Calculated properties

Calculations on Li2NbBiO6 in R-3 with PBE (remark: doubtful: it includes the strain energy of another functional's geometry) yield a formation energy of -1.8 eV/atom.
Calculations on the (111) surface plane of fluorite cadmium(II) fluoride in Fm-3m (thickness t = 12.7 Å) with revPBE+D3(BJ) yield an electron affinity χ of 5.0 eV. In the lab, CdF2 (fluorite, Fm-3m) shows an electron affinity of 4 eV (single crystal, photoemission yield).
With PBE, we obtain for a neutral V_Cu center in Cu2ScGaO4 in P-3m1 (32-atom simulation cell) a highest spin magnetic moment among all atomic sites of 0.136 μB.
Calculations on the (11-20) surface of ZnHgSSe in R3m (8.1 Å film) with PW91 yield an ionization potential (IP) of 5.8 eV.
With PBE, we obtain for a sheet of Ge3AsP2 a nearest-neighbor distance averaged over all atoms of 2.392 Å, a thickness t measured between outermost atomic centres of 5.073 Å, an a-axis length of 3.713 Å, a b of 21.66 Å, an average distance between P and its 3 nearest neighbours of 2.384 Å and an average distance between As and its 3 nearest neighbours of 2.472 Å.
With PBE, we obtain for the (111) surface plane of Cu3Au-type La3In (thickness t = 11.7 Å) a work function of 3.0 eV.
With RPBE, we obtain for a sheet of NbVS2Se2 a D(E) averaged from about 0.4 eV below to about 0.4 eV above EF of 0.552 states/eV per atom, a degree of spin polarisation around EF of 27.37 % and a highest spin magnetic moment among all atomic sites of 1.192 μB.
With r2SCAN, we obtain for NbPt2 in Immm a calculated energy band gap of 0.0 eV.
Calculations on a neutral Ge-on-C antisite (site 1 of 2) in Ge3C in P3m1 (32-atom cell, Ge-rich) with PBE yield a formation energy E_f of 0.9 eV.
Calculations on a neutral Pt_Y center in yttrium platinum bismuthide in F-43m (24-atom simulation cell) with r2SCAN yield an average nearest-neighbor outward relaxation at the defect site of -0.086 Å and a maximum atomic displacement in the host lattice of 0.086 Å.
Calculations on cubic perovskite potassium manganese trifluoride in Pm-3m with HSE06 yield a calculated energy band gap of 3.9 eV.
With PET-MAD-S 1.6 (machine-learned potential), we obtain for a La_Y center (10-fold site) in Y5Ir3 in P4/ncc (1 out of 20) a substitution energy of 0.4 eV.
With PET-OMAD-S (machine-learned potential), we obtain for Au2CdHfSn2 in R3m an average volume per atom of 22 A^3/atom.
Calculations on LiPd2Sn in Fm-3m with r2SCAN yield an average volume per atom of 16 A^3/atom. As measured, it has a volume of 15.36 Å³/atom (diffraction).
With PBE, we obtain for a sheet of platinum diselenide an electron affinity χ of 4.4 eV.
Calculations on a neutral V_Zn center (site 1 of 4) in Mg3Zn4O7 in R3m (42-atom cell, chemical potentials of the pure elements) with MACE-MPA-0 (machine-learned potential) yield a formation energy E_f of 4.7 eV.
With r²SCAN+rVV10, we obtain for a sheet of vanadium disulfide in P-3m1 (2-layer stack) a work function of 5.7 eV.
Calculations on Cd4SO3 in P-43m with PBE+D3(BJ) (remark: doubtful) yield a G_Hill of 13.04 GPa, an isotropic Young's modulus in the Voigt–Reuss–Hill (VRH) scheme of 37.31 GPa, a polycrystalline Poisson's ratio ν (Hill average) of 0.431, a longitudinal wave velocity of the polycrystalline aggregate of 4.249 km s⁻¹, a transverse sound velocity vt of the polycrystalline aggregate of 1.484 km s⁻¹ and a Debye temperature from elastic constants of 189.6 K.
Calculations on the (100) surface plane of NiFe in C2/m (thickness t = 12.4 Å) with r2SCAN yield a D(E) averaged from about 0.2 eV below to about 0.2 eV above EF of 0.845 states/eV per atom, a degree of spin polarisation around EF of -63.40 % and a highest spin magnetic moment among all atomic sites of 3.107 μB.
Calculations on anti-CdCl2-type Cs2O in R-3m with PBE yield a calculated largest energy gap near the Fermi level of 0.998 eV and a calculated energy separation between the highest filled and lowest empty states of 0.998 eV. As measured, it has a band gap of 2.0 eV.
Calculations on InGaAlP3 in P3m1 with PBEsol yield a formation energy of -0.4 eV/atom.
With PBE, we obtain for the (11-20) surface plane of YAlN2 in P3m1 (thickness t = 5.2 Å) (remark: doubtful: it includes the strain energy of another functional's geometry) a surface formation energy of 1.0 J/m2.
With r2SCAN, we obtain for YRu2Si2 in I4/mmm a D(E) averaged from about 0.2 eV below to about 0.2 eV above EF of 0.456 states/eV per atom.
Calculations on the (001) surface of beta-GaAlO3 in C2/m (5.6 Å film) with PBE yield a surface formation energy of 1.8 J/m2.